Relaxed structures from a DFT study of Br on Te's site in MoTe2 (P63/mmc)

They can include metastable forms and reference structures, such as a clean host or a free molecule. Learned potentials proposed many of the starting structures, and made any amorphous part.

A periodic cell (BrMo18Te35, charge -1, net moment 2 μB), relaxed in DD-RSH-CAM with forces of up to 0.23 eV/Å left:
54
Lattice="10.6266 0 0 5.3133 9.2029 0 0 0 14.1809" pbc="T T T"
Te 1.777 1.018 1.762
Te 5.317 1.02 1.766
Te 8.856 1.019 1.762
Te 3.543 4.088 1.769
Te 7.087 4.087 1.77
Te 10.628 4.093 1.766
Te 5.315 7.154 1.771
Te 8.861 7.156 1.769
Te 12.4 7.156 1.769
Mo 3.54 2.037 3.543
Mo 7.084 2.037 3.545
Mo 10.625 2.037 3.533
Mo 5.31 5.103 3.547
Mo 8.853 5.108 3.547
Mo 12.395 5.106 3.546
Mo 7.084 8.174 3.545
Mo 10.625 8.175 3.545
Mo 14.166 8.175 3.545
Te 1.77 1.022 5.316
Te 5.317 1.021 5.323
Te 8.864 1.023 5.317
Te 3.543 4.084 5.321
Te 7.088 4.084 5.322
Te 10.629 4.082 5.317
Te 5.316 7.156 5.32
Te 8.86 7.157 5.322
Te 12.4 7.156 5.323
Te 5.306 5.115 8.819
Te 8.822 5.135 8.824
Te 12.422 5.132 8.83
Te 7.065 8.133 8.812
Te 14.179 8.142 8.811
Te 3.528 2.037 8.886
Te 7.114 2.043 8.892
Te 10.625 8.175 8.865
Br 10.636 2.077 9.058
Mo 1.782 0.896 10.636
Mo 8.866 0.894 10.639
Mo 5.32 1.02 10.621
Mo 3.578 4.139 10.625
Mo 7.05 4.156 10.623
Mo 10.626 4.238 10.637
Mo 5.311 7.136 10.624
Mo 8.825 7.154 10.617
Mo 12.428 7.16 10.617
Te 3.528 2.044 12.372
Te 7.112 2.05 12.366
Te 10.632 2.072 12.39
Te 5.309 5.115 12.43
Te 8.821 5.141 12.422
Te 12.426 5.134 12.421
Te 7.076 8.132 12.431
Te 14.171 8.14 12.439
Te 10.623 8.173 12.377

A periodic cell (BrMo18Te35, net moment 1 μB), relaxed in DD-RSH-CAM with forces of up to 0.13 eV/Å left:
54
Lattice="10.6266 0 0 5.3133 9.2029 0 0 0 14.1809" pbc="T T T"
Te 1.774 1.019 1.765
Te 5.313 1.022 1.769
Te 8.853 1.02 1.765
Te 3.54 4.09 1.77
Te 7.084 4.089 1.769
Te 10.627 4.093 1.767
Te 5.312 7.157 1.771
Te 8.857 7.157 1.773
Te 12.398 7.158 1.769
Mo 3.536 2.038 3.544
Mo 7.081 2.039 3.544
Mo 10.623 2.039 3.534
Mo 5.308 5.106 3.545
Mo 8.851 5.106 3.545
Mo 12.392 5.109 3.545
Mo 7.079 8.176 3.545
Mo 10.624 8.176 3.545
Mo 14.163 8.177 3.545
Te 1.766 1.024 5.316
Te 5.313 1.023 5.32
Te 8.861 1.025 5.315
Te 3.54 4.088 5.319
Te 7.085 4.087 5.32
Te 10.627 4.083 5.315
Te 5.312 7.157 5.319
Te 8.856 7.157 5.319
Te 12.398 7.158 5.321
Te 5.324 5.103 8.836
Te 8.838 5.111 8.828
Te 7.075 8.13 8.798
Te 10.613 8.174 8.836
Te 3.531 2.032 8.886
Te 7.103 2.035 8.856
Te 12.398 5.119 8.853
Te 14.18 8.182 8.863
Br 10.664 2.057 9.039
Mo 1.783 0.886 10.637
Mo 5.336 1.005 10.616
Mo 8.89 1.033 10.627
Mo 3.571 4.132 10.626
Mo 7.094 4.086 10.626
Mo 10.588 4.149 10.634
Mo 5.338 7.146 10.625
Mo 8.836 7.154 10.613
Mo 12.385 7.167 10.613
Te 3.537 2.035 12.371
Te 7.103 2.025 12.393
Te 10.676 2.054 12.414
Te 5.325 5.104 12.416
Te 8.846 5.124 12.413
Te 12.4 5.122 12.398
Te 7.092 8.127 12.443
Te 10.616 8.172 12.394
Te 14.169 8.183 12.381

A periodic cell (BrMo18Te35, atomic moments summing to 1 μB), relaxed in r2SCAN+rVV10 with forces of up to 0.11 eV/Å left:
54
Lattice="10.6266 0 0 5.3133 9.2029 0 0 0 14.1809" pbc="T T T"
Te 1.771 1.017 1.748
Te 8.851 1.016 1.75
Te 5.313 1.018 1.754
Te 3.539 4.085 1.754
Te 7.084 4.085 1.756
Te 10.624 4.09 1.753
Te 5.313 7.153 1.757
Te 8.855 7.154 1.754
Te 12.396 7.153 1.758
Mo 3.534 2.035 3.547
Mo 7.079 2.034 3.549
Mo 10.618 2.035 3.537
Mo 5.305 5.101 3.548
Mo 8.848 5.106 3.55
Mo 12.389 5.101 3.55
Mo 7.079 8.173 3.548
Mo 10.618 8.172 3.549
Mo 14.162 8.174 3.55
Te 1.764 1.022 5.339
Te 5.312 1.019 5.342
Te 8.861 1.021 5.341
Te 3.541 4.083 5.341
Te 7.085 4.084 5.341
Te 10.624 4.078 5.34
Te 5.315 7.153 5.34
Te 8.854 7.155 5.344
Te 12.397 7.153 5.341
Te 3.521 2.028 8.842
Te 5.295 5.107 8.837
Te 8.853 5.108 8.835
Te 12.398 5.095 8.814
Te 14.162 8.137 8.79
Te 7.064 8.18 8.835
Te 10.628 8.169 8.822
Te 7.094 2.032 8.865
Br 10.593 2.043 8.999
Mo 8.844 0.896 10.641
Mo 1.743 1.023 10.63
Mo 5.307 1.005 10.617
Mo 3.53 4.082 10.632
Mo 7.069 4.12 10.629
Mo 10.659 4.137 10.638
Mo 12.412 7.139 10.614
Mo 5.289 7.164 10.63
Mo 8.861 7.162 10.616
Te 3.523 2.02 12.415
Te 7.086 2.033 12.401
Te 10.576 2.047 12.429
Te 5.299 5.108 12.423
Te 8.85 5.118 12.418
Te 12.394 5.11 12.44
Te 7.078 8.18 12.411
Te 10.625 8.169 12.413
Te 14.146 8.133 12.463
